Calculated properties

With PBEsol, we obtain for RuTaTi2O8 (Immm) a V/N of 11 Å³ per atom.
Calculations on Li4BrCl3 (Pm-3m) with PBE yield a V/N of 18 Å³ per atom.
With rev-vdW-DF2, we obtain for GeBi2Te4 (R3m) a V/N of 33 Å³ per atom. Measurements on GeBi2Te4 (R-3m) find a volume of 29.61 Å³/atom (diffraction).
With PBEsol, we obtain for GaScO3 (R32) a V/N of 11 Å³ per atom.
Calculations on CuAu3Ag2Sn2 (Pn-3m) with PBEsol yield a V/N of 18 Å³ per atom.
With PBEsol, we obtain for YTh3N4 (Pm-3m) a V/N of 16 Å³ per atom.
Calculations on Nb3C2N (P6322) with PBEsol yield a V/N of 11 Å³ per atom.
Calculations on TiTa3 (Fm-3m) with PBE yield a V/N of 18 Å³ per atom.
With PET-MAD-S 1.6 (machine-learned potential), we obtain for Zr2HfN3 (C2/m) a V/N of 12 Å³ per atom.
Calculations on Ru3Mo (P63/mmc) with PBEsol yield a V/N of 14 Å³ per atom.
With PBEsol, we obtain for WTiGe2Si2 (C2) a V/N of 14 Å³ per atom.
With PBEsol, we obtain for C40 tantalum disilicide (P6222) a V/N of 14 Å³ per atom. In the lab, it shows a volume of 14.47 Å³/atom (diffraction).
With MEAM (force field), we obtain for Al3Ni2Co (P21/m) (remark: doubtful: it relaxed to a cell whose proportions differ from the given one's by over 8%) a V/N of 12 Å³ per atom.
Calculations on Ni3FeB2 (Fmm2) with PBEsol (remark: not the ground state) yield a V/N of 9 Å³ per atom.
Calculations on Nb2LiNaO6 (R3) with LDA yield a V/N of 11 Å³ per atom.
With WC, we obtain for paraelectric lithium niobate a V/N of 11 Å³ per atom. As measured, it has a volume of 10.29 Å³/atom (diffraction).